MACE-MPA-0 (machine-learned potential) predicts that Nb2Rh2GaBi [I-42d] has a lowest optical phonon at the zone centre (negative if imaginary) of 84.94 cm⁻¹.
In the lab, Cr3C2 (Pnma) at ambient pressure shows a volume of 8.98 Å³/atom (diffraction). MACE-MPA-0 (machine-learned potential) gives Cr3C2 [Pnma] (at 3 GPa) a volume of 8.5 Å³/atom.
DFT-PBEsol predicts that K3AsP2 [C2/c] (uniaxial strain ε = -0.8% along [100]) has a lattice constant a of 9.568 Å, a lattice constant b of 9.656 Å, a lattice constant c of 9.012 Å, a density of 2.182 g/cm³, a mean distance to the nearest neighbour of 2.741 Å and a shortest distance from K to its first shell of neighbours of 3.256 Å.
r²SCAN+rVV10 gives ZnPbSn4N2 [P-6m2] a volume of 20.4 Å³/atom.
DFT-HSE06 gives FeSn4 [P4/mcc] a calculated band gap of 0.00 eV.
RPA@PBEsol gives FeIrCuZn [F-43m] (remark: doubtful: it includes the strain energy of another functional's geometry) an energy of formation of -0.07 eV/atom.
DFT-PBEsol predicts that FeSe [R-3m] has a density of states within about 0.4 eV of the Fermi level of 0.784 states/eV per atom, a highest zone-centre vibration of the computed cell of 217.5 cm⁻¹ and a largest spin moment on one atom of 2.749 μB.
MACE-MPA-0 (machine-learned potential) gives GePtO4 [I41md] a shear modulus (Hill average) of 67.15 GPa, a Young's modulus (Hill average) of 179.1 GPa, an elastic constant C11 of 328.4 GPa, an elastic constant C12 of 41.65 GPa, an elastic constant C13 of 121.6 GPa and an elastic constant C33 of 431.8 GPa.
BLYP gives lacunar spinel Ti4GaS8 a volume of 20.8 Å³/atom.
DFT-PBEsol predicts that α-UH2O4 ((100)-plane biaxial strain: +2%) has a hole mass (harmonic mean over directions) of 1.967 m_e, an energy relative to the unstrained cell of 2.864 meV/atom and a mean in-plane stress, positive in tension of 2.055 GPa.
DFT-PBEsol predicts that Bi2HfN2S2 [I4/mmm] has a volume of 18.3 Å³/atom.
rev-vdW-DF2 predicts that ordered In0.125Ga0.875Se0.625S0.375 [P3m1] ((0001)-plane biaxial strain: -4.5%) has a volume of 22.8 Å³/atom.
DFT-r2SCAN predicts that Nb3WMo3 [Fmm2] (uniaxial strain ε = -1.5% along [010]) has a lattice constant a of 3.213 Å, a lattice constant b of 4.471 Å, a lattice constant c of 32.21 Å, a density of 10.77 g/cm³, a mean distance to the nearest neighbour of 2.739 Å and a shortest distance from Nb to its first shell of neighbours of 2.753 Å.
DFT (LDA) gives Sc4ZrSe [C2/c] a density of states within about 0.4 eV of the Fermi level of 1.139 states/eV per atom.
HSE06+D3 gives CS2 [P4_2/mnm] (at 0.5 GPa) a volume of 27.6 Å³/atom.
DFT-PBEsol gives Ti2WHf3 [P4/mmm] a lowest optical phonon at the zone centre (negative if imaginary) of 59.64 cm⁻¹.
DFT-HSE06 predicts that Sr2Y4Au4ZnAgIn6 [Imm2] has an energy of formation of -0.67 eV/atom.
DFT-PBEsol gives Ca2Ir4ZnPb3 [P-4m2] a density of states within about 0.2 eV of the Fermi level of 0.534 states/eV per atom.
r²SCAN+rVV10 gives LaH2I [R-3m] a mean electron mass of 1.85 m_e.
DFT-r2SCAN gives Cu2GeS3 [Imm2] a longest distance from Cu to its first shell of neighbours of 2.303 Å.
DFT-HSE06 predicts that Ni2FeCo [I-4m2] has a calculated band gap of 0.00 eV.
RPA@r²SCAN gives NaNbS3 [Amm2] (remark: doubtful: it includes the strain energy of another functional's geometry) an energy of formation of -1.02 eV/atom.
DFT-PBEsol predicts that YCu4Al2 [I4/mmm] ((001)-plane biaxial strain: -3.6%) has a density of states within about 0.2 eV of the Fermi level of 0.377 states/eV per atom, an energy relative to the unstrained cell of 37.88 meV/atom and a mean in-plane stress, positive in tension of -12.22 GPa.
DFT-r2SCAN gives Ti3Mo2Al [P4/mmm] (at 4 GPa) a change in volume of -2.466 %.